Simulation summary

Task: estimate the DFT (PBE) result for YSc<sub>2</sub>N<sub>3</sub> (No. 164).
Answer: lattice parameter along the a axis 3.290 Å, length of lattice vector c 8.054 Å, calculated density 4.857 g/cm3 and mean distance to the closest neighbouring atom 2.311 Å

Q: What does DFT (PBEsol) give for Cs<sub>6</sub>OCl<sub>4</sub> (No. 167) (under uniaxial strain of +2% in the [0001] direction)?
A: The lattice parameter along the a axis is 13.06 Å, the length of lattice vector c is 16.85 Å, the calculated density is 3.824 g/cm3, the mean distance to the closest neighbouring atom is 3.052 Å, the smallest first-neighbour distance of chlorine is 3.425 Å and the longest Cl–neighbour distance in the first coordination sphere is 3.807 Å.
Experimentally, unstrained Cs6OCl4 (R-3c) has a = 13.247, c = 16.58 Å (diffraction).

Q: What does r2SCAN meta-GGA give for Ag<sub>3</sub>VO<sub>4</sub> (silver orthovanadate) (No. 2) ((001) plane strained biaxially by +3%)?
A: The lattice parameter along the a axis is 5.135 Å, the cell parameter along the b axis is 5.790 Å, the length of lattice vector c is 9.328 Å, the calculated density is 6.118 g/cm3, the mean distance to the closest neighbouring atom is 1.904 Å and the smallest first-neighbour distance of silver is 2.155 Å.

Q: What does DFT (PBE) give for Zr<sub>3</sub>N<sub>2</sub> (No. 160)?
A: The lattice parameter along the a axis is 3.243 Å, the length of lattice vector c is 24.10 Å, the calculated density is 6.847 g/cm3 and the mean distance to the closest neighbouring atom is 2.271 Å.

Task: estimate the PBE+D3(BJ) result for NbWMo<sub>2</sub>S<sub>8</sub> (No. 25) (at a pressure of 1.5 GPa).
Answer: lattice parameter along the a axis 3.176 Å, cell parameter along the b axis 11.74 Å, length of lattice vector c 5.506 Å, calculated density 5.866 g/cm3, mean distance to the closest neighbouring atom 2.403 Å and smallest first-neighbour distance of sulfur 2.399 Å

Q: What does DFT-LDA give for MgCd<sub>2</sub>HgTe<sub>4</sub> (No. 6)?
A: The lattice parameter along the a axis is 7.839 Å, the cell parameter along the b axis is 4.552 Å, the length of lattice vector c is 7.857 Å, the calculated density is 6.025 g/cm3, the mean distance to the closest neighbouring atom is 2.773 Å and the conventional unit-cell parameter β is 109.3 °.

Task: estimate the DFT (PBEsol) result for hcp La (P63/mmc) (-0.8% biaxial strain in the (0001) plane).
Answer: lattice parameter along the a axis 3.637 Å, length of lattice vector c 5.964 Å, calculated density 6.752 g/cm3, mean distance to the closest neighbouring atom 3.637 Å, smallest first-neighbour distance of lanthanum 3.637 Å and longest La–neighbour distance in the first coordination sphere 3.647 Å
Measurements on unstrained La (α-La type, P63/mmc) find a density of 6.15 g/cm³ (298 K).

Q: What does DFT (PBE) give for La<sub>2</sub>FeTl<sub>10</sub> (No. 139)?
A: The lattice parameter along the a axis is 4.787 Å and the length of lattice vector c is 36.44 Å.